Simulation summary

- orthorhombic FeMn3 (Pmmm, no. 47): r²SCAN+rVV10 largest site-resolved magnetic moment 3.58 μ_B, J_s 1.23 T, unsigned degree of spin polarisation at E_F 43 %
- Cu11Mn13O32 (R32): r²SCAN+U largest site-resolved magnetic moment 4.16 μ_B, J_s 0.57 T, energy by which FM order is favored over the best competing order -21 meV per magnetic atom
- trigonal F6LiMnV (P321, no. 150): r²SCAN+U largest site-resolved magnetic moment 4.25 μ_B, J_s 0.48 T, energy by which FM order is favored over the best competing order -4 meV per magnetic atom
- orthorhombic AgHo2O4 (Cmce, no. 64): r2SCAN (remark: 4f moments left out) largest site-resolved magnetic moment 0.20 μ_B, J_s 0.00 T, energy by which FM order is favored over the best competing order -12 meV per magnetic atom
- ScFe4Si2 (Pnnm): r2SCAN largest site-resolved magnetic moment 2.43 μ_B, J_s 0.00 T, unsigned degree of spin polarisation at E_F 0.00 %, energy by which FM order is favored over the best competing order -7 meV per magnetic atom
- Lu3Fe7Co2 (R-3m): r2SCAN largest site-resolved magnetic moment 2.68 μ_B, J_s 1.20 T, unsigned degree of spin polarisation at E_F 49 %, energy by which FM order is favored over the best competing order 99 meV per magnetic atom
- Ni2Mn3O8 (P63mc): r²SCAN+U+rVV10 largest site-resolved magnetic moment 2.57 μ_B, J_s 0.00 T, energy by which FM order is favored over the best competing order -32 meV per magnetic atom
- tetragonal HfO4W (I4_1/amd, no. 141): r²SCAN+U largest site-resolved magnetic moment 1.13 μ_B, J_s 0.37 T, energy by which FM order is favored over the best competing order 2 meV per magnetic atom
- Y2W2O7 (R3m): r2SCAN largest site-resolved magnetic moment 1.00 μ_B, J_s 0.00 T, energy by which FM order is favored over the best competing order -14 meV per magnetic atom
- tetragonal LiMnO4Ti (P4_322, no. 95): r²SCAN+U largest site-resolved magnetic moment 3.33 μ_B, J_s 0.00 T, energy by which FM order is favored over the best competing order -14 meV per magnetic atom
- cubic perovskite strontium ferrate(IV) (Pm-3m, no. 221): r2SCAN largest site-resolved magnetic moment 3.21 μ_B, J_s 0.82 T, unsigned degree of spin polarisation at E_F 13 %, energy by which FM order is favored over the best competing order 7 meV per magnetic atom; vs observed: ordered moment 2.7 μB (perovskite, for Fe, 77 K, helical spin structure), saturation moment per atom 0.7 μB (in a saturating field, 4 K, pulsed-field magnetization along [111])
- CuAl2S4 (Fd-3m): r2SCAN (remark: the magnetic order is undecided) largest site-resolved magnetic moment 0.15 μ_B, J_s 0.00 T, unsigned degree of spin polarisation at E_F 0.00 %, energy by which FM order is favored over the best competing order -1 meV per magnetic atom
- LaMn2Ge2 (I4/mmm): r2SCAN largest site-resolved magnetic moment 3.72 μ_B, J_s 0.00 T, unsigned degree of spin polarisation at E_F 0.00 %, energy by which FM order is favored over the best competing order -113 meV per magnetic atom; vs observed: ordered moment 3.13 μB (for Mn, roughly, the total of in-plane spiral and ferromagnetic components, at 28 K, by neutron diffraction, on a powder), saturation moment per atom 0.624 μB (single crystal, 10 K, SQUID magnetometry)
- PdPt4 (Immm): r2SCAN (remark: the magnetic order is undecided) largest site-resolved magnetic moment 0.31 μ_B, J_s 0.21 T, unsigned degree of spin polarisation at E_F 17 %, energy by which FM order is favored over the best competing order 2 meV per magnetic atom
- Co3Ni5 (P2/m): r2SCAN largest site-resolved magnetic moment 2.02 μ_B, J_s 1.26 T, unsigned degree of spin polarisation at E_F 69 %, energy by which FM order is favored over the best competing order 79 meV per magnetic atom
- orthorhombic MgNd2 (Cmcm, no. 63): r2SCAN (remark: 4f moments left out; the magnetic order is undecided) largest site-resolved magnetic moment 0.05 μ_B, J_s 0.02 T, unsigned degree of spin polarisation at E_F 0.00 %
- tetragonal In2MgTi (P4/mmm, no. 123): r2SCAN largest site-resolved magnetic moment 1.23 μ_B, J_s 0.00 T, unsigned degree of spin polarisation at E_F 0.00 %, energy by which FM order is favored over the best competing order -55 meV per magnetic atom
- CsCoO2 (Cmce): r²SCAN+U largest site-resolved magnetic moment 2.70 μ_B, J_s 0.00 T, energy by which FM order is favored over the best competing order -208 meV per magnetic atom; vs observed: ordered moment 2.628 μB (for Co, 300 K, neutron powder diffraction)
- hexagonal Ge3Mn5 (P6_3/mcm, no. 193): r²SCAN+rVV10 largest site-resolved magnetic moment 3.42 μ_B, J_s 1.60 T, unsigned degree of spin polarisation at E_F 10 %, energy by which FM order is favored over the best competing order 18 meV per magnetic atom; vs observed: ordered moment 2.82 μB (hexagonal D8_8 (Mn5Si3 type), single crystal, for Mn, 2 K, isothermal dc magnetization), saturation magnetisation 1.24 T
- Nd3N2 (P-3m1): r2SCAN (remark: 4f moments left out) largest site-resolved magnetic moment 0.03 μ_B, J_s 0.05 T, unsigned degree of spin polarisation at E_F 36 %
- hexagonal Ba3O (P6_3/mcm, no. 193): r2SCAN largest site-resolved magnetic moment 0.06 μ_B, J_s 0.08 T, unsigned degree of spin polarisation at E_F 22 %
- hexagonal Al6FeGa2 (P-62m, no. 189): r2SCAN largest site-resolved magnetic moment 0.93 μ_B, J_s 0.00 T, unsigned degree of spin polarisation at E_F 0.00 %, energy by which FM order is favored over the best competing order -18 meV per magnetic atom
- PbCrO(BO3) (Pnma): r²SCAN+U largest site-resolved magnetic moment 2.40 μ_B, J_s 0.00 T, energy by which FM order is favored over the best competing order -1 meV per magnetic atom
- tetragonal Fe8Zn (I4/mmm, no. 139): r2SCAN largest site-resolved magnetic moment 2.81 μ_B, J_s 2.29 T, unsigned degree of spin polarisation at E_F 49 %, energy by which FM order is favored over the best competing order 230 meV per magnetic atom